Simulation summary

formula; space group; method; formation energy from the elements [eV per atom]; measured
Cd6TeSSe4; Cm, #8; DFT-r2SCAN; -0.72; -
LaGa2; P6/mmm, #191; DFT-PBE; -0.70; formation enthalpy -208 kJ/mol (give or take 0.025, by direct synthesis calorimetry)